Calculated properties

formula, space group, case, experiment, theory, remark, result
RuFeAl₂ intermetallic, "P4/mmm, no. 123", -, -, optB86b-vdW, doubtful, net magnetic moment 0.21 μB per atom
lanthanum lead tin oxide (La₂PbSnO₆), "R3̄, no. 148", +1.2% strain applied along the [112̄0] axis, -, PBE, -, calculated band gap 2.56 eV
WMoS₂Se₂, "P6̄m2, no. 187", -, "WMoS2Se2 (alloy, P63/mmc): optical gap = 1.74 eV (nanostructure, UV-Vis absorbance)", PBE0, -, calculated band gap 1.63 eV
aluminum gallium zinc oxide (AlGaZnO₄), "Imma, no. 74", -, -, PBEsol, -, formation energy -2.31 eV per atom
CoVSi2, P4/mmm, -, -, PET-OMat-S (machine-learned potential), -, shear modulus (Hill average) 37.17 GPa; Young's modulus (Hill average) 104.4 GPa; Poisson's ratio (Hill average) 0.404; longitudinal speed of sound in a polycrystal 6.294 km/s; transverse speed of sound in a polycrystal 2.525 km/s; elastic Debye temperature 373.8 K
disilicon dinitride oxide (Si₂N₂O), "Cmc2₁, no. 36", at 10 GPa, -, revPBE+D3, -, mean electron effective mass 0.61 electron masses
A-lanthanum oxide, -, (0001)-plane biaxial strain: +0.5%, "La2O3 (C-form, Ia-3): optical gap = 5.6 eV (film, onset of strong absorption, UV absorption edge)", r2SCAN, -, calculated smallest direct gap 4.395 eV
B1 silver chloride, -, sheared by +3% between the [001] and [110] axes, unstrained AgCl (Fm-3m): electron mass = 0.43 m_e, GFN1-xTB (tight binding), -, mean electron effective mass 0.74 electron masses
Ti₂N₂ClBr, "Pmm2, no. 25", -, -, LDA, without LO-TO splitting, highest zone-center phonon frequency 677 cm⁻¹
hafnium vanadium oxide (HfVO₄), "P4̄m2, no. 115", -, -, PBEsol+U, doubtful, mean electron effective mass 0.76 electron masses
La₂NiIn₅Ga₅ intermetallic, "I4̄m2, no. 119", (001)-plane biaxial strain: -0.8%, -, PBE, -, lattice constant a 4.574 Å; lattice constant c 29.31 Å; density 6.818 g/cm³; mean distance to the nearest neighbour 2.776 Å; shortest distance from Ni to its first shell of neighbours 2.606 Å; longest distance from Ni to its first shell of neighbours 2.607 Å
Na₃In intermetallic, "I4/mmm, no. 139", at 6 GPa, -, PBEsol, -, volume 22.6 Å³ per atom
LiAsO2, R-3m, -, -, SevenNet-l3i5+D3(BJ) (machine-learned potential), -, bulk modulus 137 GPa
wurtzite zinc telluride, -, -, "ZnTe (F-43m): shear modulus = 23.5 GPa, Young's modulus = 61 GPa (literature aggregate value)", PET-OMAD-S (machine-learned potential), -, shear modulus (Hill average) 23.25 GPa; Young's modulus (Hill average) 60.09 GPa; elastic constant C11 81.65 GPa; elastic constant C12 36.80 GPa; elastic constant C13 25.94 GPa; elastic constant C33 93.84 GPa
yttrium lutetium aluminum oxide (YLuAl₂O₆), "P3̄m1, no. 164", (0001)-plane biaxial strain: +2%, -, HSE06@PBE, -, calculated smallest direct gap 5.588 eV
Pb2TiZrO6, P4/mmm, -, -, PBEsol, -, hole mass (harmonic mean over directions) 0.427 m_e
NiAg intermetallic, "P6̄m2, no. 187", -, -, LDA, doubtful, density of states within about 0.2 eV of the Fermi level 0.987 states/eV per atom; spin polarisation near the Fermi level -34.37 %
strontium calcium titanium oxide (SrCaTi₂O₆), "Amm2, no. 38", -, -, revPBE, -, volume 12.4 Å³ per atom
SbCrN, "P4/nmm, no. 129", -, -, PBE, -, formation energy 0.50 eV per atom
FeCoPdNi, Pmmm, -1% uniaxial strain along [100], -, PBEsol, -, "density of states within about 0.2 eV of the Fermi level 0.716 states/eV per atom; spin polarisation near the Fermi level -60.21 %; largest spin moment on one atom 2.842 μB; energy relative to the unstrained cell 0.468 meV/atom; uniaxial stress, positive in tension -1.379 GPa"
Ca₂PbSn₅ intermetallic, "Pmmm, no. 47", sheared by +4.5% between the [100] and [001] axes, -, PET-MAD-S 1.6 (machine-learned potential), -, energy relative to the unstrained cell 2.837 meV/atom; shear stress 0.734 GPa
TiSi2O6, C222, -2.25% biaxial strain in the (100) plane, -, PBEsol, doubtful, energy relative to the unstrained cell 7.969 meV/atom
barium lead tin oxide (Ba₂PbSnO₆), "P4/mmm, no. 123", +1.5% strain applied along the [100] axis, -, MACE-MPA-0 (machine-learned potential), -, "energy relative to the unstrained cell 1.744 meV/atom; uniaxial stress, positive in tension 2.390 GPa"
yttrium scandium indium nitride (YSc₂In₂N₅), "Imm2, no. 44", (001)-plane biaxial strain: -0.8%, -, PBEsol, without LO-TO splitting, highest zone-center phonon frequency 599 cm⁻¹
In4Te2SeS, Cm, -, -, PBE, -, volume 31.1 Å³ per atom
Mg₄SnSe₄Te, "R3m, no. 160", -, -, PET-OMat-S (machine-learned potential), -, elastic constant C44 35.16 GPa; Poisson's ratio (Hill average) 0.244; longitudinal speed of sound in a polycrystal 4.566 km/s; transverse speed of sound in a polycrystal 2.656 km/s; elastic Debye temperature 306.9 K
Al2O3, R3m, -2.4% uniaxial strain along [0001], -, GLLB-SC, -, hole mass (harmonic mean over directions) 0.934 m_e
NaCl-type rubidium bromide, -, -, volume = 40.65 Å³/atom (diffraction), r2SCAN, -, volume 41.5 Å³ per atom
hafnium zirconium titanium silicide (HfZrTi₂Si₄), "Pm, no. 6", (001)-plane biaxial strain: +3.6%, -, PBE, -, "density of states within about 0.2 eV of the Fermi level 0.318 states/eV per atom; energy relative to the unstrained cell 33.22 meV/atom; mean in-plane stress, positive in tension 8.542 GPa"
platinum (Pt), "Fm3̄m, no. 225", -, "C11 = 347 GPa (cubic, single crystal, 298 K), C12 = 250.7 GPa (cubic, single crystal), Poisson's ratio = 0.39 (fcc, 293 K), longitudinal speed of sound = 4.131 km/s (298 K, quasi-isotropic)", PBE, doubtful, elastic constant C11 302.0 GPa; elastic constant C12 217.9 GPa; Poisson's ratio (Hill average) 0.398; longitudinal speed of sound in a polycrystal 3.916 km/s
SnGeSi2O8, Imm2, -, -, r2SCAN, -, lattice constant a 6.147 Å; lattice constant b 6.307 Å; lattice constant c 5.740 Å; density 5.604 g/cm³; mean distance to the nearest neighbour 1.802 Å
ScInN2, Pmm2, -0.75% biaxial strain in the (001) plane, -, MACE-MPA-0 (machine-learned potential), -, "energy relative to the unstrained cell 1.637 meV/atom; mean in-plane stress, positive in tension -2.903 GPa"